DFT results

Q: What does r²SCAN give for ZrGeSi2O8 in C2/m?
A: The mean electron mass is 1.10 electron masses.

Task: estimate the HSE result for a 2D sheet of GeBi2Se2Te2 (remark: doubtful: the step to a band edge, which was taken from another method's bands, may not hold here).
Answer: ionization potential 5.14 eV

Task: estimate the DFT-LDA result for ordered TaSi0.5Ge0.5 in Pmmm.
Answer: lowest optical phonon at the zone centre (negative if imaginary) -91.64 cm⁻¹

Task: estimate the LAK result for IrNiSi2 in Pmn21.
Answer: density of states at the Fermi level 0.149 states/eV per atom

Task: estimate the vdW-DF-cx result for β-ZrNCl (at 1.5 GPa).
Answer: calculated band gap 1.62 eV
In the lab, ZrNCl (R-3m) at ambient pressure shows a band gap of 2.5 eV.

Q: What does PBE+D3(BJ) give for diopside (CaMgSi2O6) in C2/c (+2% biaxial strain in the (001) plane)?
A: The hole mass (harmonic mean over directions) is 2.019 m_e.

Q: What does GGA-PBEsol give for IrPt2Ni5Si8 in Pm?
A: The volume is 12.9 Å³ per atom.

Q: What does GGA-PBEsol give for a sheet of WHfS3Se?
A: The density of states within about 0.2 eV of the Fermi level is 0.526 states/eV per atom.

Q: What does GGA-PBE give for NbVZn6 in P4/mmm (-1.5% biaxial strain in the (001) plane)?
A: The strain normal to the (001) plane is 1.488 %.

Task: estimate the LAK result for delafossite PdCoO2 in R-3m (+2% biaxial strain in the (0001) plane) (remark: doubtful).
Answer: density of states within about 0.2 eV of the Fermi level 0.151 states/eV per atom

Task: estimate the GGA-PBEsol result for ordered W0.5Mo0.5Si2 in C2/m (-1% biaxial strain in the (001) plane).
Answer: longest distance from W to its first shell of neighbours 2.601 Å and strain normal to the (001) plane 0.487 %

Task: estimate the DFT-LDA result for WCoGe2Si2 in P4/mmm (remark: doubtful: it includes the strain energy of another functional's geometry).
Answer: energy of formation -0.10 eV per atom

Task: estimate the HSE06@PBE result for PbSnS2 in P3m1.
Answer: calculated smallest direct gap 1.355 eV

Task: estimate the GGA-PBEsol result for AuSn2 in I4/mmm (-3.6% biaxial strain in the (001) plane).
Answer: strain normal to the (001) plane 4.813 %

Q: What does PBE+D4 give for ordered CuAl0.5Ga0.5O2 in P-31m (remark: doubtful)?
A: The hole mass (harmonic mean over directions) is 6.249 m_e.

Q: What does RPBE give for LaAgZn in P-6m2 (+2% uniaxial strain along [11-20], other dimensions held)?
A: The density of states within about 0.2 eV of the Fermi level is 0.800 states/eV per atom, the energy relative to the unstrained cell is 2.368 meV/atom and the uniaxial stress, positive in tension is 1.697 GPa.

Task: estimate the revTPSS result for MoTaCSi in R3m.
Answer: calculated band gap 0.00 eV

Task: estimate the r2SCAN+rVV10 result for AsNiSe3 in C2/m (at 4.5 GPa).
Answer: density of states within about 0.2 eV of the Fermi level 0.466 states/eV per atom

Task: estimate the PW91 result for La3AlB in Pm-3m (on the lattice of La3AlC).
Answer: density of states within about 0.2 eV of the Fermi level 0.973 states/eV per atom

Q: What does r²SCAN give for B2 YRh in Pm-3m (remark: without LO-TO splitting)?
A: The top optical phonon is 147 cm⁻¹.

Task: estimate the MACE-MPA-0 (machine-learned potential) result for La2YAlO6 in Amm2.
Answer: volume 14.5 Å³ per atom

Task: estimate the PBE+U result for Rb2Mn6O7 in P42/mnm.
Answer: energy of formation -1.85 eV per atom

Q: What does HSE06@PBE give for a sheet of MoSTe (+3% biaxial strain in its plane) (remark: doubtful)?
A: The ionization potential is 4.50 eV.

Q: What does r²SCAN give for YSc2Ga2N5 in R-3m?
A: The mean electron mass is 0.43 electron masses.

Task: estimate the GGA-PBEsol result for Ru2Ni in P-3m1.
Answer: bulk modulus 289 GPa

Task: estimate the GGA-PBEsol result for Fe7Pt8Ni in Cmmm (-2% biaxial strain in the (001) plane).
Answer: density of states within about 0.4 eV of the Fermi level 0.896 states/eV per atom, spin polarisation near the Fermi level -29.21 %, largest spin moment on one atom 2.860 μB, energy relative to the unstrained cell 16.90 meV/atom and mean in-plane stress, positive in tension -10.03 GPa

Task: estimate the SevenNet-l3i5 (machine-learned potential) result for NaSeH in Pbcm (remark: without LO-TO splitting).
Answer: top optical phonon 2233 cm⁻¹

Task: estimate the GGA-PBE result for RhCuAl4 in P4/mmm.
Answer: energy of formation -0.36 eV per atom

Task: estimate the PBE+U result for RbMnAsO4 in Pnma.
Answer: largest spin moment on one atom 4.580 μB

Q: What does DFT-LDA give for HfNbGe2O8 in I-4m2?
A: The volume is 11.4 Å³ per atom.

Q: What does r²SCAN give for Hf2NbO6 in P-3m1 (+1.5% biaxial strain in the (0001) plane)?
A: The volume is 10.6 Å³ per atom.

Q: What does PBE0@PBE give for Ba2LaRuO6 in R-3 (at 5 GPa)?
A: The net moment is 0.30 μB per atom.